{"formula": "TaMoS4", "sg": "P-6m2", "xc": "DFT (PBEsol)", "density of states within about 0.2 eV of the Fermi energy [states/eV per atom]": 0.390}
{"formula": "Co", "sg": "Fm-3m", "observed": "Young's modulus = 199.7 GPa (β (fcc), 298 K), C11 = 225 GPa (298 K), C12 = 160 GPa (298 K), C44 = 92 GPa (298 K), Poisson's ratio = 0.337 (β (fcc), 298 K); Co (P63/mmc): shear modulus = 79.3 GPa", "xc": "EAM (force field)", "Voigt–Reuss–Hill shear modulus [GPa]": 59.92, "E_VRH [GPa]": 161.4, "C11 [GPa]": 213.5, "C12 [GPa]": 157.4, "C44 [GPa]": 99.09, "Poisson's ratio (Voigt–Reuss–Hill average)": 0.347}